| Compound | Space group | System | Theory | Remark | Calculated band gap [eV] | measured |
|---|---|---|---|---|---|---|
| B$_{2}$NAs | #25 | on the lattice of B2NP | rVV10 | - | 0.00 | - |
| rock salt PbSe | - | - | DFT-PBEsol | doubtful: the gap is so narrow that the bands may be crossed or inverted | 0.14 | band gap = 0.27 eV (powder, diffuse reflectance) |
| BaSrHf₂O₆ | Pmm2, no. 25 | - | DFT-PBE | - | 3.69 | - |
| ordered Sn$_{0.1}$Si$_{0.4}$Ge$_{0.5}$ | #119 | +1% uniaxial strain along [110] | TPSS | - | 0.18 | - |
| Si2N2O | Cmc21 | +3% biaxial strain in the (010) plane | DFT (r2SCAN) | - | 4.88 | - |
| ordered Ge$_{0.25}$Si$_{0.75}$ | #115 | - | hybrid DFT (HSE06) | - | 0.94 | - |
| InAl$_{2}$BP$_{4}$ | #156 | +1.5% uniaxial strain along [0001], other dimensions held | DFT (LDA) | doubtful: the gap is so narrow that the bands may be crossed or inverted | 0.14 | - |
| AuSbS2 | C2/m | at 0.5 GPa | DFT (LDA) | - | 0.00 | - |